Calculated properties

DFT-HSE06 predicts that K6AsBi (P-6m2) ((10-10)-plane biaxial strain: -1%) has a V/N of 41.1 Å³/atom.

DFT-PBEsol predicts that Cd4MgHgBe2Te8 (Imm2) has a V/N of 30.8 Å³/atom.

PBEsol+SOC predicts that K2MnBr4 (I4/mmm) (on the lattice of Rb2MnBr4) has a maximum atom-resolved spin moment of 4.428 μ_B and a highest atom-resolved orbital moment m_L in absolute value of 0.008 μ_B.

HSE06+D3(BJ) predicts that TiTa2VS8 (P2/m) (at the lattice parameters of HfTa2VS8) has a net magnetization of 0.15 μB/atom.

OFR2 gives HfTi5C4 (P3m1) (at 8 GPa) a DOS near E_F (about ±0.2 eV) of 0.327 states/eV per atom.

Measurements on NbCo2Al (Fm-3m) find an ordered moment of 0.67 μB (for Co). DFT-PBEsol gives L21 NbCo2Al (spiral order, spins rotating in 120° steps) a DOS near E_F (about ±0.4 eV) of 0.904 states/eV per atom, a maximum atom-resolved spin moment of 0.778 μ_B and an energy relative to the state initialized with parallel spins of 56.74 meV per Co atom.

PET-MAD-S 1.6+D3(BJ) (machine-learned potential) gives δ-K3AlF6 (input symmetry Immm) a total energy with respect to the Fm-3m structure of 0.00 meV/atom.

rVV10 gives C5H8Se3 (C2/c) (remark: doubtful) a hole conductivity effective mass (directional harmonic mean) of 1.573 m_0.

DFT (LDA) gives Cs2MnF6 (P-3m1) (+2% biaxial strain in the (0001) plane, other dimensions held) (remark: doubtful) a hole conductivity effective mass (directional harmonic mean) of 8.603 m_0.

SevenNet-0 (machine-learned potential) predicts that KAuSe2 (P4/mbm) has a modulus of rigidity (Hill average) of 5.18 GPa, a Hill-averaged Young's modulus of 13.77 GPa, an elastic modulus C11 of 18.60 GPa, an elastic modulus C12 of 9.75 GPa, an elastic modulus C13 of 7.51 GPa and an elastic modulus C33 of 38.60 GPa.

evGW0@r2SCAN predicts that Sr2Ge3O8 (C2/m) has a calculated energy gap of 5.30 eV.

When ZnGeAs2 (I-42d) is measured, the volume is 22.40 Å³/atom (diffraction). DFT-r2SCAN predicts that chalcopyrite ZnGeAs2 (I-42d) has a V/N of 22.5 Å³/atom.

rev-vdW-DF2 gives MgTe (P-3m1) an effective mass of electrons of 0.27 m_0.

DFT-HSE06 gives Sr6TeS4Se (C2/m) (at 1 GPa) a V/N of 29.1 Å³/atom.

DFT-r2SCAN gives Hf2N (I4_1/amd) (ε_[110] = +0.8%, uniaxial) a mean transverse strain ε_trans of -0.259 %.

r2SCAN+rVV10 predicts that PbGe2Si5 (Pmm2) has a V/N of 22.8 Å³/atom.